Simulation summary

| crystal | space group | case | functional | remark | result | observed |
|---|---|---|---|---|---|---|
| ordered Sn0.25Ge0.25Si0.5O2 | P3 | external pressure of 4 GPa | r²SCAN+D3(BJ) | - | effective mass of electrons 0.56 mₑ | - |
| cubic perovskite barium ruthenate | Pm-3m | - | DFT (PBEsol) | - | incompressibility 172 GPa | - |
| Be3CdS2Te2 | R3m | - | DFT (PBE) | - | effective mass of electrons 0.27 mₑ | - |
| cubic cadmium peroxide | - | - | rSCAN | - | volume per atom 12.6 Å³ per atom | - |
| ordered LiCa0.5Sr0.5H3 | P4/mmm | - | PET-OMat-S (machine-learned potential) | - | incompressibility 44 GPa | - |
| CuNbO3 | R-3 | - | MACE-MPA-0+D3(BJ) (machine-learned potential) | - | formation energy -1.91 eV per atom | - |
| AuPdSn2 | P3m1 | - | DFT (PBEsol) | - | volume per atom 21.0 Å³ per atom | - |
| Ag2Hg | P63/mmc | - | PET-OMAD-S (machine-learned potential) | - | formation energy 0.04 eV per atom | - |
| Mn6AgZnN2 | P4/mmm | - | DFT (PBE) | - | DOS near E_F (about ±0.2 eV) 0.779 states/eV per atom; spin polarization near E_F -18.63 %; maximum site-projected spin moment 2.599 Bohr magnetons | - |
| WTeO6 | P21 | - | DFT (PBEsol) | doubtful | calculated band gap 0.47 eV | - |
| WC (tungsten carbide) | P63/mmc | - | DFT (PBE) | - | volume per atom 10.6 Å³ per atom | WC (P-6m2): volume = 10.38 Å³/atom (diffraction) |
| MgCl2 | P42/mnm | - | r2SCAN meta-GGA | - | density ρ 2.429 g/cm3; avg. NN distance r_NN 2.482 angstrom; a 5.929 angstrom; lattice constant c 3.703 angstrom; ⟨d⟩ from the Mg site to its 6 NNs 2.501 angstrom | MgCl2 (R-3m): density = 2.325 g/cm³ (298 K) |